rock-salt barium selenide
functional: LDA
static dielectric constant: 13.4
expt.: static permittivity 10.7

3C-germanium carbide, +3.6% uniaxial strain along [111], other dimensions held
functional: PBE
static dielectric constant: 11.7

trigonal Mg2ZnO3 (#164)
functional: PBEsol
static dielectric constant: 13.8

monoclinic lithium metaborate (#14), -1.5% uniaxial strain along [001]
functional: PBEsol
static dielectric constant: 5.4

calcite calcium carbonate
functional: PBE
static dielectric constant: 8.5
expt.: static permittivity 8.67 (calcite)

fluorite CdF2 (Fm-3m), +1.6% biaxial strain in the (111) plane
functional: PBE
static dielectric constant: 9.6
expt.: unstrained CdF2 (fluorite, Fm-3m): static permittivity 8.3

trigonal LuInN2 (#156)
functional: LDA
remark: doubtful
static dielectric constant: 11.9

rhombohedral rubidium hexafluoroarsenate (#148)
functional: r²SCAN
static dielectric constant: 4.6

cotunnite-type strontium hydride (#62), -2.4% biaxial strain in the (001) plane
functional: PBE
static dielectric constant: 10.1

MgZnO2 (Pmma), -1% biaxial strain in the (100) plane
functional: PBE+D3(BJ)
static dielectric constant: 14.4

orthorhombic SnSiO4 (#65), -1% biaxial strain in the (001) plane
functional: PBEsol
static dielectric constant: 12.8

tetragonal ZnSnO2 (#99)
functional: PBE+D3(BJ)
static dielectric constant: 13.0

orthorhombic HfSnO4 (#65), +3% uniaxial strain along [100], other dimensions held
functional: PBE
static dielectric constant: 20.4

matlockite (PbFCl) (#129)
functional: PBEsol
static dielectric constant: 37.1

monoclinic BaNaAgSnSe4 (#5), at 2 GPa
functional: r2SCAN+D3(BJ)
static dielectric constant: 11.9

rock-salt cadmium sulfide, at 3 GPa
functional: PBE
static dielectric constant: 29.4
expt.: CdS (wurtzite, zincblende) at ambient pressure: static permittivity 8.9 (300 K)